First-principles data

[r²SCAN+rVV10] CaGa6Te10 [C2]: K_0 = 23 GPa; vs experiment: CaGa6Te10 (filled beta-Mn type, CaGa6Te10 type, R32): bulk modulus 19.8 GPa (ceramic, 298 K, ultrasonic)
[r2SCAN meta-GGA] HfVMo [Imma]: K_0 = 184 GPa
[r2SCAN meta-GGA] Ni4AlSi3 [Pm]: K_0 = 172 GPa
[r2SCAN meta-GGA] Zr2O [P312]: K_0 = 164 GPa